SnCO4 (Cc), -2% biaxial strain in the (001) plane; HSE06@PBE; calculated minimum direct band gap 4.375 eV
GeSiO4 (Cc), biaxially strained by +1.6% in the (001) plane, cell otherwise fixed; PBE0@PBE; calculated minimum direct band gap 6.760 eV
c-HfO2; GW (G0W0@PBE); calculated minimum direct band gap 5.061 eV [lab value: HfO2 (monoclinic, P21/c): smallest direct gap = 5.61 eV (powder, 300 K, diffuse reflectance)]
Ge8SSe3Te4 (Pm), uniaxial strain ∥ [010]: +2.4%; HSE06@PBE; calculated minimum direct band gap 0.766 eV
Hf2ZrSiO8 (P-4m2); PBE; calculated minimum direct band gap 1.851 eV
AlGa3O6 (Cm), biaxially strained by +2% in the (010) plane, cell otherwise fixed; PBE0@PBE; calculated minimum direct band gap 4.932 eV [lab value: Al0.5Ga1.5O3 (alloy, monoclinic beta, C2/m): band gap = 5.15 eV (film, XPS energy loss onset)]
SiGe7 (P-43m), -1.5% biaxial strain in the (001) plane, other dimensions held; B3PW91 (remark: doubtful: the step to a band edge, which was taken from another method's bands, may not hold here); calculated minimum direct band gap 1.281 eV
W3MoO12 (Pmm2), biaxially strained by +2.25% in the (001) plane, cell otherwise fixed; HSE06@PBE; calculated minimum direct band gap 1.911 eV
PbGeSiN4 (Pm); PBE0@PBE; calculated minimum direct band gap 2.348 eV
GaN (P6_3/mmc), under 3 GPa pressure; GW (G0W0@PBE); calculated minimum direct band gap 2.845 eV [lab value: GaN (2H, P63mc) at ambient pressure: band gap = 3.4 eV]
GaAlN2 (Pmn2_1); PBE0@PBE; calculated minimum direct band gap 4.951 eV
Au2S (Pn-3m), under 6 GPa pressure; PBEsol; calculated minimum direct band gap 1.709 eV